Simulation summary

1. Mo2Ag2Cu (space group I4mm, #107), uniaxial strain ε = +0.8% along [001]: EAM (force field) (remark: doubtful: it relaxed to a cell whose proportions differ from the given one's by over 8%) volume per atom 16.5 Å³/atom
2. HfO2 (space group C2/m): HSE06 volume per atom 14.3 Å³/atom; vs observed: HfO2 (P21/c): volume = 11.53 Å³/atom (diffraction)
3. Rh2IrSb (space group I4/mmm, #139): LDA (remark: without LO-TO splitting) maximum zone-center phonon frequency (no LO-TO splitting) 214 cm-1
4. Nb2Rh (space group I4/mcm, #140): r²SCAN formation energy from the elements -0.29 eV per atom
5. Sc2HfN3 (space group I4/mmm, #139): RPA@r²SCAN formation energy from the elements -2.04 eV per atom
6. Cr2FeAl (space group Pmmm, #47), (001) in-plane biaxial strain of +1.2%: PBEsol (remark: doubtful) density of states N(E) averaged over approximately EF ± 0.2 eV 0.866 states/eV per atom, mean Fermi speed 2.331 10⁵ m/s, spin polarization near the Fermi level -64.23 %, highest spin magnetic moment among all atomic sites 1.392 Bohr magnetons, energy difference ΔE with respect to the unstrained lattice 3.764 meV per atom, mean in-plane stress σ∥ (positive = tensile) 4.420 GPa
7. RuCu (space group I41/amd, #141): PBEsol elastic tensor component C13 223.0 GPa, elastic tensor component C33 343.8 GPa, elastic tensor component C44 113.8 GPa, intraband plasma frequency ωp (isotropic average) 5.280 eV, in-plane Drude plasma frequency 5.583 eV, unscreened plasma frequency along c 4.616 eV
8. Li2PbGeSeS3 (space group Cm, #8): r²SCAN electron band mass 0.40 m0
9. ZnHgPb2O6 (space group R3, #146): SevenNet-l3i5+D3(BJ) (machine-learned potential) (remark: without LO-TO splitting) maximum zone-center phonon frequency (no LO-TO splitting) 535 cm-1
10. ordered Al0.5In0.5O (space group I4mm, #107), uniaxial strain ε = +2% along [110]: r²SCAN+D4 volume per atom 15.1 Å³/atom
11. AgFeSb (space group P4/nmm): PET-OMat-S (machine-learned potential) volume per atom 18.6 Å³/atom
12. In3SbP3As (space group Amm2, #38): r²SCAN (remark: without LO-TO splitting) maximum zone-center phonon frequency (no LO-TO splitting) 348 cm-1
13. Zr2ZnN (space group R-3m, #166): mBEEF volume per atom 16.0 Å³/atom
14. CaZn2Cu4 (space group I4/mmm, #139): PBEsol (remark: without LO-TO splitting) maximum zone-center phonon frequency (no LO-TO splitting) 268 cm-1
15. Hf2GaZn3 (space group R-3m, #166): r²SCAN formation energy from the elements -0.34 eV per atom
16. IrSnTe (space group P21/c): HSE12 theoretical minimum direct band gap 1.023 eV